As measured, HfN (B1, Fm-3m) has a Debye temperature of 421 K (calorimetric, computed per mole of metal atoms only, low-temperature specific heat). As measured, HfN (cubic, Fm-3m) has a Poisson's ratio of 0.25. With MACE-MPA-0 (machine-learned potential), we obtain for hafnium(III) nitride (HfN) (space group P63/mmc, no. 194) an elastic constant C44 of 124.8 GPa, a Poisson's ratio (Hill average) of 0.270, a longitudinal speed of sound in a polycrystal of 5.840 km/s, a transverse speed of sound in a polycrystal of 3.279 km/s and an elastic Debye temperature of 478.9 K. Calculations on BaTaS3 (space group P63/mmc, no. 194) with PET-OMAD-S (machine-learned potential) yield an elastic constant C44 of 4.68 GPa and a Poisson's ratio (Hill average) of 0.364. Calculations on MnAuAl4 (space group I422, no. 97) with SevenNet-0 (machine-learned potential) (remark: doubtful: it relaxed to a cell whose proportions differ from the given one's by over 8%) yield an elastic constant C44 of 16.72 GPa. With GGA-PBE, we obtain for Ge3S2Se (space group P-3m1) an elastic constant C44 of 61.63 GPa, a Poisson's ratio (Hill average) of 0.197, a longitudinal speed of sound in a polycrystal of 5.096 km/s, a transverse speed of sound in a polycrystal of 3.132 km/s and an elastic Debye temperature of 372.1 K. Calculations on CaF2-type nickel disilicide with GGA-PBEsol yield an elastic constant C44 of 75.84 GPa, a Poisson's ratio (Hill average) of 0.352, a longitudinal speed of sound in a polycrystal of 6.844 km/s, a transverse speed of sound in a polycrystal of 3.274 km/s and an elastic Debye temperature of 465.6 K. With SevenNet-0 (machine-learned potential), we obtain for InGaScAs3 (space group P3m1, no. 156) an elastic constant C44 of 15.42 GPa. With MACE-MPA-0 (machine-learned potential), we obtain for PbSiGe2 (space group P3m1, no. 156) an elastic constant C44 of 18.16 GPa. Calculations on HfTiSiGeO8 (space group I-4m2, no. 119) with SevenNet-0 (machine-learned potential) yield an elastic constant C44 of 58.01 GPa, a Poisson's ratio (Hill average) of 0.333, a longitudinal speed of sound in a polycrystal of 7.367 km/s, a transverse speed of sound in a polycrystal of 3.684 km/s and an elastic Debye temperature of 553.6 K. Calculations on TlGaAs2 (space group P4/mmm, no. 123) with GGA-PBEsol yield an elastic constant C44 of 17.85 GPa. Calculations on TiCoCu2Al8 (space group P422, no. 89) with SevenNet-0 (machine-learned potential) yield an elastic constant C44 of 12.69 GPa, a Poisson's ratio (Hill average) of 0.440, a longitudinal speed of sound in a polycrystal of 5.280 km/s, a transverse speed of sound in a polycrystal of 1.727 km/s and an elastic Debye temperature of 236.9 K. Calculations on InGaAlAs3 (space group P3m1, no. 156) with GGA-PBEsol yield an elastic constant C44 of 30.12 GPa, a Poisson's ratio (Hill average) of 0.274, a Vickers hardness (empirical estimate) of 5.189 GPa, a longitudinal speed of sound in a polycrystal of 4.735 km/s, a transverse speed of sound in a polycrystal of 2.644 km/s and an elastic Debye temperature of 301.5 K. With SevenNet-0 (machine-learned potential), we obtain for BaFeCO2 (space group P4/mmm, no. 123) an elastic constant C44 of 36.58 GPa. Calculations on LiIrIn2 (space group Fm-3m, no. 225) with GGA-PBE yield an elastic constant C44 of 68.74 GPa, a Poisson's ratio (Hill average) of 0.334, a longitudinal speed of sound in a polycrystal of 3.922 km/s, a transverse speed of sound in a polycrystal of 1.958 km/s and an elastic Debye temperature of 252.5 K. In experiments on Cu (Fm-3m), the C44 is 75.4 GPa (cubic, single crystal, 298 K), the Poisson's ratio is 0.343 (annealed), the longitudinal speed of sound is 5010 m/s (298 K, rolled), the transverse speed of sound is 2.27 km/s (approximate) and the Debye temperature is 343 K (fcc). Calculations on copper (Cu) with GGA-PBE yield an elastic constant C44 of 86.65 GPa, a Poisson's ratio (Hill average) of 0.337, a longitudinal speed of sound in a polycrystal of 4.932 km/s, a transverse speed of sound in a polycrystal of 2.447 km/s and an elastic Debye temperature of 358.7 K. Calculations on MgZnO2 (space group P3m1) with MACE-MPA-0 (machine-learned potential) yield an elastic constant C44 of 40.91 GPa, a Poisson's ratio (Hill average) of 0.345, a longitudinal speed of sound in a polycrystal of 6.678 km/s, a transverse speed of sound in a polycrystal of 3.244 km/s and an elastic Debye temperature of 470.7 K. As measured, AuZn (Pm-3m) has a C44 of 66.6 GPa (single crystal, 0 K, resonant ultrasound spectroscopy). With GGA-PBE, we obtain for B2 AuZn (space group Pm-3m, no. 221) an elastic constant C44 of 46.92 GPa and a Poisson's ratio (Hill average) of 0.424. Calculations on Zr2Ir3Pt3B2 (space group P4mm) with MACE-MPA-0 (machine-learned potential) (remark: doubtful: it relaxed to a cell whose proportions differ from the given one's by over 8%) yield an elastic constant C44 of 26.23 GPa. Calculations on Sc2InN3 (space group P-3m1, no. 164) with PET-MAD-S 1.6 (machine-learned potential) yield an elastic constant C44 of 107.0 GPa, a Poisson's ratio (Hill average) of 0.227, a longitudinal speed of sound in a polycrystal of 7.915 km/s, a transverse speed of sound in a polycrystal of 4.703 km/s and an elastic Debye temperature of 683.1 K. With PET-OMat-S (machine-learned potential), we obtain for HgZn2SeTe2 (space group I-4m2, no. 119) an elastic constant C44 of 26.76 GPa, a Poisson's ratio (Hill average) of 0.297, a longitudinal speed of sound in a polycrystal of 3.322 km/s, a transverse speed of sound in a polycrystal of 1.786 km/s and an elastic Debye temperature of 191.6 K. With SevenNet-0 (machine-learned potential), we obtain for MoRhIr2 (space group P3m1, no. 156) an elastic constant C44 of 54.65 GPa, a Poisson's ratio (Hill average) of 0.407, a longitudinal speed of sound in a polycrystal of 4.719 km/s, a transverse speed of sound in a polycrystal of 1.865 km/s and an elastic Debye temperature of 256.4 K. In experiments on unstrained NbN (Fm-3m), the C44 is 117 GPa (295 K, neutron scattering), the Poisson's ratio is 0.26 (sound velocity) and the Debye temperature is 363 K (calorimetric, heat capacity). In experiments on unstrained NbN (hexagonal epsilon-NbN, P63/mmc), the longitudinal speed of sound is 8.77 km/s (ceramic, 300 K, ultrasonic interferometry) and the transverse speed of sound is 4.91 km/s (ceramic, 300 K, ultrasonic interferometry). With vdW-DF-cx, we obtain for cubic niobium(III) nitride (constrained to the ZrN lattice) an elastic constant C44 of 67.74 GPa, a Poisson's ratio (Hill average) of 0.288, a longitudinal speed of sound in a polycrystal of 6.609 km/s, a transverse speed of sound in a polycrystal of 3.604 km/s and an elastic Debye temperature of 523.7 K. Calculations on FeCoPt2 (space group I-4m2, no. 119) with MACE-MPA-0 (machine-learned potential) yield an elastic constant C44 of 123.3 GPa, a Poisson's ratio (Hill average) of 0.326, a longitudinal speed of sound in a polycrystal of 4.710 km/s, a transverse speed of sound in a polycrystal of 2.394 km/s and an elastic Debye temperature of 332.8 K. Experiment gives Bi2Pd (I4/mmm) a Debye temperature of 138 K (tetragonal beta phase, single crystal, calorimetric, relaxation calorimetry). Calculations on β-Bi2Pd with GGA-PBEsol yield an elastic constant C44 of 16.80 GPa, a Poisson's ratio (Hill average) of 0.365, a longitudinal speed of sound in a polycrystal of 2.784 km/s, a transverse speed of sound in a polycrystal of 1.284 km/s and an elastic Debye temperature of 149.1 K. Calculations on Zn6SSe5 (space group P3m1, no. 156) with PET-MAD-S 1.6 (machine-learned potential) yield an elastic constant C44 of 24.74 GPa, a Poisson's ratio (Hill average) of 0.296, a longitudinal speed of sound in a polycrystal of 4.476 km/s, a transverse speed of sound in a polycrystal of 2.408 km/s and an elastic Debye temperature of 284.6 K. With PET-MAD-S 1.6 (machine-learned potential), we obtain for HgZnSe2 (space group P3m1) (P3m1 order with 38% unlike pairs) an elastic constant C44 of 17.22 GPa, a highest zone-centre vibration of the computed cell of 225.5 cm⁻¹ and an energy relative to the P3m1 order with 25% unlike pairs of -0.580 meV/atom. Calculations on TaMo3As4 (space group P-6m2) with PET-MAD-S 1.6 (machine-learned potential) yield an elastic constant C44 of 155.8 GPa, a Poisson's ratio (Hill average) of 0.212, a longitudinal speed of sound in a polycrystal of 5.870 km/s, a transverse speed of sound in a polycrystal of 3.548 km/s and an elastic Debye temperature of 458.7 K. With MACE-MPA-0 (machine-learned potential), we obtain for BaCaGe2O6 (space group P4/mmm, no. 123) an elastic constant C44 of 130.6 GPa. Calculations on ScSbSe3 (space group R3m, no. 160) with PET-OMAD-S+D3(BJ) (machine-learned potential) yield an elastic constant C44 of 34.21 GPa and a Poisson's ratio (Hill average) of 0.249. Calculations on Fe6PtAu (space group P4/mmm) with EAM (force field) yield an elastic constant C44 of 77.17 GPa. In the lab, FeSe (P4/nmm) shows a Debye temperature of 223 K (in the orthorhombic phase below about 90 K, from the low-temperature heat capacity, on a single crystal). With PET-OMat-S (machine-learned potential), we obtain for hexagonal iron monoselenide an elastic constant C44 of 17.03 GPa, a Poisson's ratio (Hill average) of 0.411, a longitudinal speed of sound in a polycrystal of 4.381 km/s, a transverse speed of sound in a polycrystal of 1.701 km/s and an elastic Debye temperature of 224.6 K. Calculations on TlGaAlSb3 (space group P3m1, no. 156) with PET-MAD-S 1.6 (machine-learned potential) yield an elastic constant C44 of 19.08 GPa. With MACE-MPA-0 (machine-learned potential), we obtain for ordered Pd2Ge0.5Si0.5 (space group P-6, no. 174) an elastic constant C44 of 75.72 GPa, a Poisson's ratio (Hill average) of 0.361, a longitudinal speed of sound in a polycrystal of 4.842 km/s, a transverse speed of sound in a polycrystal of 2.259 km/s and an elastic Debye temperature of 307.4 K.